DFT results

orthorhombic MnCoSi (space group Pnma)
functional: r2SCAN
V/N: 12.0 Å³/atom
experiment: volume = 12.27 Å³/atom (diffraction)

CdZn2Te3 (space group No. 9), (010) surface plane
functional: r2SCAN
valence band maximum below the vacuum level: 5.42 eV

Ba3IrO6 (space group No. 12), (100) surface plane
functional: r2SCAN
surface formation energy: 0.84 J/m²

Mg8In (space group No. 139)
functional: r2SCAN
V/N: 22.5 Å³/atom

BaBi2O4 (space group No. 12)
functional: r2SCAN
B_0: 19 GPa

Ta3Mo (space group No. 225)
functional: r2SCAN
V/N: 17.3 Å³/atom

Ta8Ir (space group No. 139)
functional: optB86b-vdW
theoretical density: 17.44 g/cc
E_hull (compound itself excluded from the hull): 13 meV/atom
electronic density of states at the Fermi level N(E_F): 0.85 per eV per atom

Ca3Ge3V2O12 (space group Ia-3d)
functional: r2SCAN
computed energy gap: 0.93 eV

Tl3NbO4 (space group Imm2)
functional: r2SCANh
remark: without LO-TO splitting
highest-frequency Γ mode without LO–TO splitting: 839 1/cm

scandium orthoniobate (space group No. 65)
functional: MPB, on r2SCAN with the gap of HSE06
minimum waveguide pitch (two guides, λ = 450 nm): 562 nm

MgNi2Sn2 (space group Pmmn)
functional: r2SCAN
B_0: 102 GPa

orthorhombic zinc silicon nitride (space group No. 33), (210) surface plane
functional: r2SCAN+rVV10
surface formation energy: 2.48 J/m²